Calculated properties

| compound | space group | system | method | remark | result | lab value |
|---|---|---|---|---|---|---|
| copper | Fm-3m | (110)-oriented surface, slab thickness = 6.3 Å | WC | doubtful: it includes the strain energy of another functional's geometry | surface energy 1.89 J/m2 | Cu (Fm-3m): mean surface energy = 1.65 J/m² (solid-vapour) |
| TiZrN2 | R-3m | - | LDA | - | lattice constant a 3.080 Å; lattice constant c 30.20 Å | - |
| Si3GeO8 | C2 | - | MACE-MPA-0+D3(BJ) (machine-learned potential) | - | formation energy -2.69 eV/atom | - |
| Al2Ga2N3As | P3m1 | neutral V(Ga) (next to 1 N), 32 atoms per supercell, pure elements as reference | PBE | - | formation energy -2.21 eV | - |
| CuHf | Pm-3m | (110)-oriented surface, slab thickness = 11.3 Å | PW91 | - | work function 4.02 eV | - |
| Zn2Mg2Br3Cl5 | P1 | - | PET-OMat-S+D3(BJ) (machine-learned potential) | - | bulk modulus 23 GPa | - |
| Sn2Ge3Si7 | Cm | - | LDA | doubtful: the gap is so narrow that the bands may be crossed or inverted | computed band gap 0.05 eV | - |
| Heusler TiFe2Sn | Fm-3m | - | PBEsol | - | lattice constant a 5.959 Å | a = 6.065 Å (L2_1 full Heusler, 300 K, synchrotron powder XRD) |
| Zn2GeS4 | I-42m | (101)-oriented surface, slab thickness = 4.7 Å | PBE | - | computed band gap 2.70 eV | - |
| NiPtFeMn | P4mm | (110)-oriented surface, slab thickness = 11.4 Å | rev-vdW-DF2 | - | work function 4.91 eV | - |
| Pd4S | P-421c | (100) surface, 10.1 Å film | r²SCAN | - | work function 4.83 eV | - |
| B32 ZnLi | - | (111)-oriented surface, slab thickness = 10.7 Å | LDA | - | density of states within about 0.2 eV of the Fermi level 0.377 states/eV per atom | - |
| 3R-Nb2CS2 | - | - | PBE+D3(BJ) | - | density of states within about 0.2 eV of the Fermi level 0.293 states/eV per atom | - |
| NiCoSi4 | P4/mmm | Pt(Ni), 1 of 4 replaced | PBE | - | density of states within about 0.4 eV of the Fermi level 0.212 states/eV per atom | - |
| SiGeCO6 | P2 | - | r²SCAN | doubtful: it includes the strain energy of another functional's geometry | energy of mixing from Si2GeO6 and GeC2O6 in the C222 structure -27.32 meV/atom | - |
| MnTiPt2Mg2O8 | C2/m | - | PET-OMat-S (machine-learned potential) | - | bulk modulus 116 GPa | - |